First-principles data

Crystal; Symmetry; Case; Method; Remark; Result; lab value
NiSrSO6; P312, no. 149; under biaxial strain of +0.5% in the (0001) plane; DFT-r2SCAN; -; cell volume per atom 11.5 A^3/atom; -
Ta2SrSb2O11; Cm, no. 8; -; DFT-HSE06; -; theoretical lowest direct bandgap 3.767 eV; -
ordered Hf0.5Zr0.5I2Cl; C2, no. 5; under biaxial strain of +2% in the (001) plane; r²SCAN+D3(BJ); -; "n(589 nm) 2.106; 589 nm extinction coefficient 0.054; n(193 nm) 2.094; 193 nm extinction coefficient 0.880"; -
MnMo2Al; F-43m, no. 216; -; DFT-r2SCAN; not the ground state; "N(E) within ~0.2 eV of E_F 0.701 states/eV per atom; mean Fermi velocity ⟨v_F⟩ 3.452 10⁵ m/s; spin polarisation in the vicinity of the Fermi level 16.94 %; largest local magnetic moment (spin contribution) 3.470 μB"; -
Sr2CdPBi; P4/mmm, no. 123; -; DFT-HSE06; doubtful: it includes the strain energy of another functional's geometry; formation energy per atom -0.72 eV atom⁻¹; -
Sb2STe2; Cm, no. 8; at p = 6 GPa; rev-vdW-DF2; -; cell volume per atom 25.7 A^3/atom; -
Ga4SbBi3; R3m; -; DFT-r2SCAN; -; N(E) within ~0.2 eV of E_F 0.047 states/eV per atom; -
VHf2Si2; P4/mbm, no. 127; -; PET-OMat-S (machine-learned potential); -; formation energy per atom -0.73 eV atom⁻¹; -
ZnPb3STe3; R3m, no. 160; -; PET-OMat-S (machine-learned potential); -; formation energy per atom -0.32 eV atom⁻¹; -
dimorphite (tetraarsenic trisulfide); Pnma, no. 62; at p = 1.5 GPa; r²SCAN+D3(BJ); -; m_h* (harmonic average over directions) 0.658 m_e; -
K2CAs2; I4/mmm, no. 139; -; DFT-PBEsol; -; "optical absorption threshold at 10 per micron 1.583 eV; reflectance R at λ = 589 nm 28.08 %; n(589 nm) 2.620; 589 nm extinction coefficient 1.212; n(193 nm) 1.575; 193 nm extinction coefficient 1.007"; -
ditungsten boride; I4/mcm, no. 140; uniaxial strain ∥ [001]: -2.25%; TPSS; -; theoretical electronic band gap 0.00 eV; unstrained W2B (I4/mcm): band gap 0 eV (a metal, no gap)